Simulation summary

Measurements on unstrained CsGaTe2 (C2/c) find a volume of 38.40 Å³/atom (diffraction). Calculations on CsGaTe2 (C2/c, #15) (under biaxial strain of -3% in the (010) plane) with GGA-PBEsol yield a volume of 37 Å³ per atom.
Calculations on MnTe (P63/mmc) (+2% biaxial strain in the (0001) plane) with WC yield a magnetization M of 0.0 μB per atom.
Calculations on CrSe2 (P-3m1) with DFT-LDA yield a N(E) within ~0.2 eV of EF of 0.622 states/eV per atom, an avg. Fermi velocity vF of 3.366 10⁵ m/s, a spin polarisation in the vicinity of the Fermi level of 75.09 % and a largest local spin magnetic moment μ_spin of 2.293 μB.
With GGA-PBE, we obtain for BaCaZr2O6 (P4/mmm, #123) (remark: doubtful: it includes the strain energy of another functional's geometry) a ΔE relative to Amm2 of 13.74 meV atom⁻¹.
With PBE+D3(BJ), we obtain for InB3N2P2 (P3m1, #156) a volume of 13 Å³ per atom.
Calculations on Cs3PBr6 (Fm-3m) with SevenNet-0 (machine-learned potential) (remark: without LO-TO splitting) yield a top zone-centre optical mode of 230 cm⁻¹.
With PBE+U, we obtain for Gd2TlP2 (Cmc21) a volume of 24 Å³ per atom.
Calculations on Sb5AlAs6 (P-4m2, #115) (pressurized to 6 GPa) with AM05 yield a volume of 26 Å³ per atom.